Simulation summary

With DFT-LDA, we obtain for SnZnO2 (space group No. 51) a volume of 16.9 Å³/atom.

Calculations on Ta3W2Ru5 (space group P2/m) (at 16 GPa) with WC yield a density of states within about 0.2 eV of the Fermi level of 0.598 states/eV per atom.

Calculations on omeiite (OsAs2) (space group No. 58) with DFT (r2SCAN) yield a volume of 17.0 Å³/atom. In experiments on it, the volume is 16.82 Å³/atom (diffraction).

With DFT (PBE), we obtain for Mg2STe (space group No. 8) a mean electron mass of 0.24 m_e.

With DFT (PBE), we obtain for MgCuSbBr (space group No. 123) a volume of 23.4 Å³/atom.

Calculations on Ga6PNAs3Sb (space group No. 8) (under biaxial strain of -0.5% in the (010) plane) with DFT (PBE) yield a lattice constant a of 17.04 Å, a lattice constant b of 3.967 Å, a lattice constant c of 7.899 Å, a density of 5.176 g/cm³, a mean distance to the nearest neighbour of 2.320 Å and a shortest distance from As to its first shell of neighbours of 2.410 Å.

With revPBE, we obtain for face-centered cubic palladium (-3% biaxial (110) strain at constant perpendicular cell length) a calculated band gap of 0.00 eV. In experiments on unstrained Pd (Fm-3m), the band gap is 0 eV (a metal, no gap).

Calculations on W2Mo (space group No. 139) with EAM (force field) yield a volume of 15.9 Å³/atom.

With hybrid DFT (HSE06), we obtain for SiC (silicon carbide) (space group No. 156) a calculated smallest direct gap of 3.926 eV. Measurements on SiC (3C, F-43m) find a smallest direct gap of 5.8 eV (X5v-X1c critical point transition, assigned with band calculation, reflectivity).

With DFT-LDA, we obtain for ZnSe (zinc selenide) (space group No. 194) a density of 6.727 g/cm³, a mean distance to the nearest neighbour of 2.612 Å, a lattice constant a of 3.705 Å, a lattice constant c of 5.995 Å and a shortest distance from Zn to another atom of 2.612 Å. As measured, ZnSe (zincblende, F-43m) has a density of 5.27 g/cm³.

With DFT (PBE), we obtain for ScGa3Al4N8 (space group No. 6) (remark: doubtful: it includes the strain energy of another functional's geometry) an energy of formation of -1.18 eV/atom.

Calculations on Pb3Nb2SnO9 (space group Pm) with DFT (PBEsol) yield a volume of 15.1 Å³/atom.